triclinic Mg2CuAs2O8 (space group P-1, No. 2) by r2SCAN meta-GGA -> largest on-site spin moment 0.672 Bohr magnetons
rhombohedral nickel titanate (space group R32, No. 155), R32 atomic arrangement with 75% mixed pairs by r2SCAN meta-GGA -> largest on-site spin moment 1.636 Bohr magnetons, configurational energy relative to the ordered R-3 structure containing 25% unlike pairs 37.64 meV/atom [experiment: NiTiO3 (R-3): ordered moment = 2.25 μB (powder, for Ni, neutron diffraction)]
monoclinic Gd3SbO3 (space group C2/m, No. 12), under 10 GPa pressure by HSE06 hybrid DFT (remark: not the ground state) -> largest on-site spin moment 6.918 Bohr magnetons
C14H14NiO16 (space group P-1) by rVV10 -> largest on-site spin moment 1.634 Bohr magnetons
rhombohedral LiFeSn2O6 (space group R3, No. 146), magnetic configuration: parallel by r2SCAN meta-GGA -> largest on-site spin moment 4.097 Bohr magnetons
tetragonal CsRbVF2Br4 (space group I-4m2, No. 119) by DD-r²SCANH -> largest on-site spin moment 1.016 Bohr magnetons
trigonal Sr2CoZnO2Te2 (space group P3m1, No. 156) by r2SCAN meta-GGA -> largest on-site spin moment 2.413 Bohr magnetons
trigonal Ag2CrS2F (space group P-3m1, No. 164), AFM ↑↑↓↓ by LDA+U -> largest on-site spin moment 2.941 Bohr magnetons, total energy with respect to the solution started from parallel spins 51.23 meV per Cr atom
AuFeIBr3 (space group P1) by r²SCAN+D3(BJ) -> largest on-site spin moment 3.740 Bohr magnetons
WMn3Te8 (space group R-3m) by N12-SX -> largest on-site spin moment 3.303 Bohr magnetons
rhombohedral MnZrO3 (space group R3c, No. 161), (0001)-plane biaxial strain: +0.75% by r2SCAN meta-GGA -> largest on-site spin moment 4.475 Bohr magnetons, E(ε) − E(0) 1.211 meV/atom, average in-plane stress (tensile positive) 2.256 GPa
orthorhombic CrAsSiO (space group Pmmn, No. 59), magnetic configuration: parallel by HSE06 hybrid DFT -> largest on-site spin moment 3.585 Bohr magnetons